Ni [Fm-3m]; PBE0; atomic volume: 10.8 Å^3/atom; vs experimental value: volume 10.94 Å³/atom (293 K, diffraction)
NdVO4 [I41/amd]; SCAN; atomic volume: 14.4 Å^3/atom; vs experimental value: volume 14.39 Å³/atom (diffraction)
chalcopyrite MgSiP2 [I-42d], on the r2SCAN structure; HSE06 hybrid DFT; calculated Eg^dir: 2.00 eV; vs experimental value: band gap 2.34 eV (chalcopyrite, UV-vis-NIR transmittance)
trigonal Mn4Nb2O9 [P-3c1, trigonal]; DFT (PBEsol) (remark: in its own antiferromagnetic order); magnetic moment: 0.00 μB/atom
fluorite-type F2Hg; BLYP; atomic volume: 15.5 Å^3/atom; vs experimental value: volume 14.17 Å³/atom (diffraction)
cubic AgBiBr6Cs2 [Fm-3m, cubic]; HSE06, corrected for spin-orbit coupling; calculated Eg^dir: 2.52 eV; vs experimental value: AgBiBr6Cs2 (Fm-3m): smallest direct gap 2.5 eV (film, optical absorption)
Heusler Co2FeSi; optB88-vdW; spin moment per Co atom: 1.34 Bohr magnetons; spin moment per Fe atom: 2.75 Bohr magnetons; vs experimental value: ordered moment 1.2 μB (L2_1 full Heusler, for Co, 300 K, XMCD at L2), ordered moment 2.6 μB (L2_1 full Heusler, for Fe, 300 K, XMCD at L2)
NaSi3BO8 [P-1]; r2SCAN meta-GGA; formation enthalpy: -2.86 eV atom⁻¹
cubic In3La [Pm-3m, cubic]; SCAN; formation enthalpy: -0.63 eV atom⁻¹; vs experimental value: formation enthalpy -209 kJ/mol (AuCu3 type, 298 K, calorimetry)
strontianite (SrCO3) [Pnma]; PET-MAD (a learned potential that was trained on r2SCAN), at its own relaxed structure and not DFT's; formation enthalpy: -2.47 eV atom⁻¹; vs experimental value: formation enthalpy -1218.4 kJ/mol, or -2.5255 eV/atom (298 K)
Ca3Cr2O12Si3 garnet; r2SCAN+D4; modulus of elasticity in shear (isotropic): 96.9 GPa; E (polycrystalline average): 243 GPa; isotropic Poisson ratio ν: 0.254; elastic stiffness coefficient c11: 316 GPa; elastic stiffness coefficient c12: 88.6 GPa; elastic stiffness coefficient c13: 88.6 GPa; vs experimental value: shear modulus 92 GPa (uvarovite garnet), C11 304 GPa (uvarovite, garnet, single crystal, 298 K), C12 91 GPa (uvarovite, garnet, single crystal, 298 K)
sursassite Al3H3Mn2O14Si3; PBE0; compression modulus: 139 GPa
monoclinic Cl3Y [C2/m, monoclinic]; LAK; unit-cell edge length a: 6.965 angstrom; b-axis length: 11.981 angstrom; unit cell dimension c: 6.325 angstrom; lattice parameter β: 111.22 degrees; vs experimental value: a = 6.92, b = 11.94, c = 6.44 Å (diffraction, on the paper's own axes)
hexagonal InSc3; B3LYP; spin moment per Sc atom: 0.37 Bohr magnetons; vs experimental value: ordered moment 0.051 μB (for Sc, magnetisation)
orthorhombic Ba2Cu3O7Y; BEEF-vdW; atomic volume: 13.9 Å^3/atom; vs experimental value: volume 13.24 Å³/atom (diffraction)
BaMnF4 [Cmc21]; revPBE+D3; atomic volume: 16.6 Å^3/atom; vs experimental value: volume 15.93 Å³/atom (255 K, diffraction)